First-principles data

[WC] TiPtNiZn [I-4m2, tetragonal]: density of states within about 0.2 eV of the Fermi level = 0.646 states/eV per atom, mean Fermi velocity = 1.563 10⁵ m/s
[r²SCAN+rVV10] InBi [P4/nmm] (remark: doubtful: the k-mesh, or the interpolation on it, may be too coarse): density of states within about 0.2 eV of the Fermi level = 0.232 states/eV per atom, mean Fermi velocity = 6.160 10⁵ m/s
[r²SCAN-L] WC-type zirconium monotelluride, -2.4% axial strain in the [11-20] direction: density of states within about 0.2 eV of the Fermi level = 0.152 states/eV per atom, mean Fermi velocity = 2.730 10⁵ m/s, energy relative to the unstrained cell = 4.404 meV/atom, uniaxial stress, positive in tension = -2.465 GPa
[hybrid DFT (HSE06)] In2B2As3Bi [Fmm2, orthorhombic]: density of states within about 0.2 eV of the Fermi level = 0.331 states/eV per atom
[vdW-DF3-opt2] Pd5GeP [P4/mmm, tetragonal], lattice parameters set to Pd5SnP values: density of states within about 0.2 eV of the Fermi level = 0.479 states/eV per atom
[DFT (PBEsol)] In3Se [Imm2, orthorhombic] (remark: doubtful: it relaxed to a cell whose proportions differ from the given one's by over 8%): density of states within about 0.2 eV of the Fermi level = 0.320 states/eV per atom, mean Fermi velocity = 8.943 10⁵ m/s
[DFT (r2SCAN)] Pt3Ir2Co5 [P3m1, trigonal], +1.5% (0001) biaxial strain: density of states within about 0.2 eV of the Fermi level = 0.949 states/eV per atom, spin polarisation near the Fermi level = -36.16 %, largest spin moment on one atom = 2.070 μB, mean in-plane stress, positive in tension = 6.169 GPa
[hybrid DFT (HSE06)] HfTi5C4 [P3m1, trigonal], under an applied pressure of 4 GPa: density of states within about 0.2 eV of the Fermi level = 0.208 states/eV per atom
[WC] antiperovskite tetracobalt nitride, +2.25% (001) biaxial strain: density of states within about 0.2 eV of the Fermi level = 1.340 states/eV per atom, spin polarisation near the Fermi level = -79.34 %, largest spin moment on one atom = 1.904 μB; vs lab value: Co4N (Pm-3m): ordered moment 1.48 μB (film, for Co, 300 K, XMCD)
[DFT (r2SCAN)] BaAu4Bi4 [I4/m, tetragonal], lattice parameters set to CaAu4Bi4 values: density of states within about 0.2 eV of the Fermi level = 0.339 states/eV per atom
[rev-vdW-DF2] Mg2Pt3Si [R-3m, rhombohedral]: density of states within about 0.2 eV of the Fermi level = 0.239 states/eV per atom
[DFT (r2SCAN)] AgCu2Al4 [R-3m, rhombohedral]: density of states within about 0.2 eV of the Fermi level = 0.332 states/eV per atom